Simulation summary

trigonal Al3P2As in P3m1
functional: r2SCAN0
calculated E_g: 2.9 eV

hafnium dioxide, ultrathin sheet
functional: GLLB-SC
calculated E_g: 8.0 eV

monoclinic ordered LiGa0.5Al0.5O2 in C2/m, +1% biaxial strain in the (001) plane
functional: HSE06@PBE
calculated E_g: 6.2 eV

tetragonal NbAlMg4O8 in I-4
functional: r2SCAN
calculated lowest direct band-gap energy E_dir: 4.112 eV

tetragonal PdCs2I6 in I4/mmm, +1% biaxial strain in the (001) plane
functional: PBEsol
remark: without LO-TO splitting
highest phonon wavenumber at q = 0 (without LO–TO splitting): 209 cm^-1

orthorhombic ordered PbZr0.5Ti0.5O3 in Amm2, +2% uniaxial strain along [100]
functional: PBE0
calculated lowest direct band-gap energy E_dir: 3.980 eV

In2NP in Pmc21, -1% uniaxial strain along [100]
functional: PBE+D3(BJ)
remark: doubtful: the gap is so narrow that the bands may be crossed or inverted
calculated lowest direct band-gap energy E_dir: 0.209 eV

hexagonal ordered W0.5Mo0.5Te2 in P-6m2
functional: GW (G0W0@PBE)
calculated E_g: 1.1 eV

Cr5FeSe3Te3 in P3m1
functional: PBEsol
formation energy from the elements: 0.0 eV/atom

hcp ruthenium metal, +0.75% biaxial strain in the (0001) plane
functional: GFN1-xTB (tight binding)
energy relative to the unstrained structure: 2.526 meV per atom
⟨σ_∥⟩ (tension positive): 3.301 GPa

NiAs-type chromium monotelluride in P63/mmc, spins alternating (0001) planes
functional: PBEsol
total magnetic moment per atom: 0.0 Bohr magnetons per atom
experimental value: CrTe (hexagonal pyrrhotite structure, P63/mmc): saturation moment per atom = 1.2 μB (0 K)

TaCrN2 in P-6
functional: MACE-MPA-0 (machine-learned potential)
V/N: 10 Å³ per atom

SnGeF8 in C2/m
functional: r2SCAN+rVV10
formation energy from the elements: -2.6 eV/atom

monoclinic NiTi2HfSi4 in Pm, -3% biaxial strain in the (010) plane
functional: PBEsol
calculated E_g: 0.0 eV

3R-MoS2 in R3m, -0.5% biaxial strain in the (0001) plane
functional: PBE+D3(BJ)
hole conductivity effective mass (directional harmonic mean): 0.709 m_0
energy relative to the unstrained structure: 0.877 meV per atom
⟨σ_∥⟩ (tension positive): -1.440 GPa
experimental value: unstrained MoS2 (2H, P63/mmc): hole mass = 0.8 m_e (in the basal plane, 20 K, ARPES)

SrZnO2 in P4/mmm
functional: rigid-ion Morse (force field)
isotropic shear modulus μ (Hill approximation): 53.60 GPa
modulus of elasticity (Hill average): 134.6 GPa
elastic modulus C11: 159.8 GPa
elastic modulus C12: 71.72 GPa
elastic modulus C13: 44.04 GPa
elastic modulus C33: 187.7 GPa